First-principles data

Formula & Space group & System & expt. & Theory & Computed min. direct gap [eV] \\
\hline
BaAl2SnO6 & R3 & - & - & PBE0@PBE & 4.072 \\
β-molybdenum disilicide & P6222 & +2.4% uniaxial strain along [1-100], other dimensions held & - & HSEsol & 0.979 \\
NaCl-type sodium iodide & - & - & band gap 5.9 eV & LDA & 3.907 \\
boron nitride (BN) & P-6m2 & - & BN (hexagonal layered, P63/mmc): smallest direct gap 6.36 eV (film, 300 K, photocurrent excitation spectroscopy) & PBE0@PBE & 6.557 \\
clinopyroxene magnesium metagermanate & - & at 3 GPa & MgGeO3 (Pbca) at ambient pressure: optical gap 5.68 eV (polycrystal, 295 K, diffuse reflectance) & HSE06@PBE & 4.393 \\
CsSnClI2 & Pmmm & -1.5% uniaxial strain along [010], other dimensions held & - & HSE06 & 2.389 \\
In2AlP3 & P3m1 & -1.6% uniaxial strain along [0001] & - & GW (G₀W₀@PBE) & 1.741 \\
silicon (Si) & C2/m & +2.4% uniaxial strain along [100] & unstrained Si (Fd-3m): smallest direct gap 3.4 eV (300 K) & PBE0@PBE & 1.744 \\